Formula  Space group  System  experimental value  Functional  Remark  Result
InGa2As2Sb  P3m1  -1.2% uniaxial strain along [1-100]  -  DFT-PBEsol  -  calculated energy gap 0.0 eV
Mg3SSe2  P3m1, No. 156  -  -  PET-MAD-S 1.6+D3(BJ) (machine-learned potential)  -  cell volume per atom 25 Å3/atom
In2O  Pn-3m  -  -  AM05  -  average DOS within approximately ±0.2 eV of the Fermi level 0.537 states/eV per atom; elastic stiffness constant C11 62.90 GPa; elastic stiffness constant C12 42.30 GPa; elastic stiffness constant C44 -10.97 GPa
ordered Sn0.5Si0.5O2  Cmmm, No. 65  (010) plane strained biaxially by +3%, remaining dimensions unchanged  -  DFT-PBE  -  mean nearest-neighbour distance 1.908 Å; smallest first-neighbour distance of silicon 1.843 Å; first-shell Si bond distance (max.) 1.916 Å
SnSi2  Cm, No. 8  +2.4% uniaxial deformation along [100]  -  GFN1-xTB (tight binding)  -  strain-induced change in total energy 4.037 meV per atom; stress along the uniaxial loading direction (positive for tension) 2.171 GPa
MnFe3  C2/m  -  -  DFT-PBE  doubtful  magnetization M 0.8 μB/atom
SnCrTe3  -  2D sheet  -  HSE03  -  calculated energy gap 0.7 eV
RuLaSr2O6  R-3, No. 148  -  -  DFT-PBEsol  -  largest atomic spin magnetic moment 1.780 μ_B
CrCuTe2  P-4m2, No. 115  -1% uniaxial deformation along [100]  -  DFT (LDA)  -  cell volume per atom 26 Å3/atom
Zn2SnPCl3  P4/mmm  -  -  PET-MAD-S 1.6 (machine-learned potential)  without LO-TO splitting  highest optical phonon frequency at Γ 232 cm^-1
Ti2GaSeS2  C2  +2.4% uniaxial strain along [010]  -  DFT (r2SCAN)  -  average DOS within approximately ±0.2 eV of the Fermi level 0.613 states/eV per atom
CsCl-type HgLa  Pm-3m, No. 221  -  -  MS2  -  average DOS within approximately ±0.2 eV of the Fermi level 1.399 states/eV per atom; ⟨vF⟩ 3.264 10⁵ m/s
ordered Hf0.5Zr0.5  Cmmm, No. 65  P = 3 GPa  -  PET-OMAD-S (machine-learned potential)  -  cell volume per atom 21 Å3/atom
ordered Ga0.5Al0.5P0.25As0.75  P-4m2, No. 115  -  -  SCAN  -  enthalpy of formation -0.5 eV atom⁻¹
NaMnAs  P4/nmm  +2.4% biaxial strain in the (110) plane  unstrained NaMnAs (tetragonal Cu2Sb-type, P4/nmm): ordered moment 4 μB (powder, for Mn, neutron diffraction)  DFT-PBE  -  largest atomic spin magnetic moment 3.340 μ_B
CuAu-type In0.5Ga0.5P  -  -  -  PET-OMat-S (machine-learned potential)  -  cell volume per atom 24 Å3/atom
PtB (platinum monoboride)  P6_3/mmc, No. 194  -  density 17.253 g/cm³ (X-ray), a = 3.36, c = 4.06 Å (anti-NiAs type)  DFT-PBEsol  -  calculated density 15.76 g/cm^3; mean nearest-neighbour distance 2.080 Å; cell parameter a 3.690 Å; c lattice constant 3.678 Å; mean distance d_avg of the 6 nearest atoms from the Pt site 2.321 Å
ordered PdIn0.5Al1.5  Fmm2, No. 42  -  -  MACE-MPA-0 (machine-learned potential)  -  cell volume per atom 17 Å3/atom
Sr (strontium)  Im-3m, No. 229  (001) biaxial strain, ε = +1.6%  -  PBEsol+D3(BJ)  -  average DOS within approximately ±0.2 eV of the Fermi level 1.150 states/eV per atom
fcc nickel  -  -  saturation moment per atom 0.61 μB (fcc)  DFT (LDA)  -  magnetization M 0.6 μB/atom
GaCo2Fe  Cmmm, No. 65  (001) biaxial strain, ε = +1%  -  SevenNet-0 (machine-learned potential)  -  strain-induced change in total energy 0.569 meV per atom; average in-plane normal stress (+ tensile, − compressive) 0.784 GPa
Al3PAsSb  P3m1  -  -  PBE+D3  without LO-TO splitting  highest optical phonon frequency at Γ 426 cm^-1
WReS2Se2  P-6m2  +1.6% biaxial strain in the (11-20) plane  -  PBE+D3(BJ)  -  cell volume per atom 19 Å3/atom
ordered Sn0.1Si0.9  I-4m2, No. 119  -0.5% uniaxial deformation along [001]  -  DFT-PBE  -  calculated lowest direct bandgap 0.236 eV
Zr2SnBaO6  Pmm2, No. 25  (010) biaxial strain, ε = -3.6%  -  HSE06@PBE  -  calculated energy gap 4.0 eV
GeSi5  Pmma  -  -  SevenNet-0 (machine-learned potential)  -  cell volume per atom 21 Å3/atom
AlScBN3  P3m1, No. 156  -  -  r2SCAN+rVV10  -  enthalpy of formation -1.1 eV atom⁻¹
W2TeO9  Cmmm  -2.4% uniaxial strain along [001]  -  DFT-PBEsol  -  strain-induced change in total energy 17.04 meV per atom; stress along the uniaxial loading direction (positive for tension) -15.48 GPa
Zn2AuMn  P4/mmm, No. 123  -  -  r2SCAN+rVV10  -  average DOS within approximately ±0.2 eV of the Fermi level 0.490 states/eV per atom; ⟨vF⟩ 5.500 10⁵ m/s; spin polarization near EF -27.64 %; largest atomic spin magnetic moment 3.325 μ_B
orthorhombic lanthanum scandate  Pnma, No. 62  +1.5% uniaxial deformation along [100]  unstrained LaScO3 (Pnma): band gap 6.0 eV (onset of optical conductivity)  DFT-PBEsol  -  calculated lowest direct bandgap 3.899 eV
Ni2AsBr  P-4m2  +2.4% uniaxial strain along [100]  -  AM05+U  -  strain-induced change in total energy 2.471 meV per atom; stress along the uniaxial loading direction (positive for tension) 1.955 GPa
Nb4SiCN2  C2/m, No. 12  (001) plane strained biaxially by +4.5%, remaining dimensions unchanged  -  SevenNet-0 (machine-learned potential)  -  strain-induced change in total energy 72.06 meV per atom; average in-plane normal stress (+ tensile, − compressive) 17.23 GPa